DFT results

Task: estimate the LDA result for defect chalcopyrite cadmium gallium selenide.
Answer: calculated band gap 1.27 eV
When it is measured, the band gap is 2.43 eV (defect chalcopyrite, 298 K).

Task: estimate the HSE06 result for orthorhombic CNNbTa [Pmm2, orthorhombic].
Answer: calculated band gap 0.00 eV

Task: estimate the HSE06@PBE result for monoclinic NbO₅Ta [Pm, monoclinic].
Answer: calculated band gap 3.60 eV

Task: estimate the PBEsol result for monoclinic GePt₄Si [C2/m, monoclinic].
Answer: calculated band gap 0.00 eV

Task: estimate the PBEsol result for orthorhombic Fe₂TiO₅ (ferric titanate) [Cmcm, orthorhombic] ((100) biaxial strain, ε∥ = +3%, ε⊥ = 0) (remark: doubtful).
Answer: calculated band gap 0.43 eV
In experiments on Fe2TiO5 (Cmcm), the band gap is 2.2 eV (n-type).

Q: What does HSE06 give for orthorhombic NbO₆ScSr₂ [Pmm2, orthorhombic]?
A: The calculated band gap is 2.61 eV.

Q: What does HSE06 give for hexagonal GeSi [P6̄m2, hexagonal] ((101̄0) in-plane biaxial strain of -1%)?
A: The calculated band gap is 0.90 eV.
When Si0.5Ge0.5 (alloy, amorphous) is measured, the optical gap is 1.45 eV (film, hydrogenated a-Si,Ge:H, about 50 at.% Ge, glow discharge, Tauc plot).

Q: What does PBE+D3(BJ) give for trigonal Mo₂Se₃Te [P3m1, trigonal] (under uniaxial strain of -1% in the [112̄0] direction)?
A: The calculated band gap is 0.58 eV.
In experiments on Mo2Se3Te (alloy, P63/mmc), the optical gap is 1.42 eV (1 layer, photoluminescence peak).

Task: estimate the LDA result for BaSrZr2O6 [Fm-3m] (+3.38% shear strain between [110] and [001]).
Answer: calculated band gap 3.02 eV

Task: estimate the r2SCAN result for orthorhombic Ge₂TaZr [Pmmm, orthorhombic] (same cell size and shape as ZrTaSi₂).
Answer: calculated band gap 0.00 eV

Q: What does HSE06@PBE give for rhombohedral AlAsInP [R3m, rhombohedral] ((0001) biaxial strain, ε∥ = +3%, ε⊥ = 0)?
A: The calculated band gap is 1.27 eV.

Task: estimate the LDA result for rhombohedral AgCl₅Li₄ [R3̄m, rhombohedral].
Answer: calculated band gap 3.45 eV

Q: What does PBE give for orthorhombic SrHfO₃ (strontium hafnate) [Imma, orthorhombic]?
A: The calculated band gap is 4.03 eV.
Measurements on SrHfO3 (cubic perovskite, Pm-3m) find a band gap of 6.1 eV.

Q: What does rSCAN give for CuAu-ordered AlAs₂Ga [P4̄m2, tetragonal] ((001) biaxial strain, ε∥ = -1.5%, ε⊥ = 0)?
A: The calculated band gap is 1.49 eV.

Q: What does AM05 give for 4H-zinc sulfide?
A: The calculated band gap is 2.24 eV.
As measured, it has a band gap of 3.85 eV (4H).

Q: What does HSE06@PBE give for behierite (BO₄Ta)?
A: The calculated band gap is 5.61 eV.

Task: estimate the PBE result for monoclinic AsCN₄Ta₆ [Pm, monoclinic].
Answer: calculated band gap 0.00 eV

Task: estimate the HSE06 result for tausonite (strontium titanate) ((001) in-plane biaxial strain of -4.5%).
Answer: calculated band gap 3.20 eV
Experiment gives unstrained SrTiO3 (perovskite, Pm-3m) a band gap of 3.3 eV.

Task: estimate the PBE0 result for monoclinic ZnV₂O₆ (zinc metavanadate) [C2, monoclinic] (remark: doubtful: this method may have relaxed the cell to another structure than the given one).
Answer: calculated band gap 4.79 eV
When ZnV2O6 (C2/m) is measured, the band gap is 2.09 eV (powder, diffuse reflectance).

Q: What does HSE06 give for rhombohedral CuFeMn₂O₆ [R3, rhombohedral]?
A: The calculated band gap is 0.79 eV.

Task: estimate the HSE06 result for LiF [Fm-3m].
Answer: calculated band gap 11.56 eV
Experiment gives LiF (Fm-3m) a band gap of 13.6 eV (NaCl structure).

Task: estimate the HSEsol result for stannite CZTSe ((100) in-plane biaxial strain of +1.5%).
Answer: calculated band gap 0.33 eV
Experimentally, unstrained Cu2ZnSnSe4 (kesterite) has a band gap of 1.0 eV (direct).

Task: estimate the PBEsol result for tetragonal Co₃Nb₂Ru₃ [P4̄m2, tetragonal] (under uniaxial strain of -0.5% in the [100] direction).
Answer: calculated band gap 0.00 eV

Task: estimate the LDA result for rutile iridium oxide ((110) in-plane biaxial strain of +1.5%).
Answer: calculated band gap 0.00 eV
Measurements on unstrained IrO2 (rutile, P42/mnm) find a band gap of 0 eV (metallic, no gap).